Simulation summary

HSE06 gives C4 Mo1 Ta3 (I4/mmm, #139) a V/N of 10.8 A^3/atom.
LDA+SOC gives In1 Pd2 Pt5 (I4/mmm, #139) a V/N of 15.0 A^3/atom.
CHGNet 0.3.0 (machine-learned potential) predicts that Ce1 Co1 Ge1 H1 (P4/nmm, #129) (-2.4% isotropic strain within the (110) plane) (remark: doubtful: it relaxed to a cell whose proportions differ from the given one's by over 8%) has a V/N of 14.2 A^3/atom. As measured, unstrained Ce1 Co1 Ge1 H1 (P4/nmm) has a volume of 15.78 Å³/atom (diffraction).
r²SCAN gives Cd1 O6 Se1 Ti1 (P-31c, #163) a V/N of 11.6 A^3/atom.
r2SCAN+D3(BJ) predicts that C14H4F6N4 (P-1, #2) has a V/N of 10.8 A^3/atom. In the lab, it shows a volume of 11.05 Å³/atom (100 K, diffraction).
PBEsol gives Hf1 S2 Sn1 Te2 (Imma, #74) a V/N of 26.6 A^3/atom.
PBEsol gives AgCd2GaO4 (C2) a V/N of 14.8 A^3/atom.
MACE-MPA-0 (machine-learned potential) gives B1 UAs a V/N of 24.1 A^3/atom. When UAs (Fm-3m) is measured, the volume is 23.96 Å³/atom (diffraction).
vdW-DF-cx predicts that K2PtF6 (P-3m1) has a V/N of 15.0 A^3/atom. When K2PtF6 (P-3m1) is measured, the volume is 14.81 Å³/atom (diffraction).
SCAN+rVV10 gives Ir4Zn3Sn (I4/mmm) a V/N of 13.9 A^3/atom.
MACE-MPA-0 (machine-learned potential) predicts that La3 Mg2 O8 Y1 (Amm2, #38) has a V/N of 13.4 A^3/atom.
r²SCAN predicts that ordered Cd0.875Zn0.125Se0.125Te0.875 (R3m, #160) (-1% isotropic strain within the (0001) plane) has a V/N of 33.2 A^3/atom.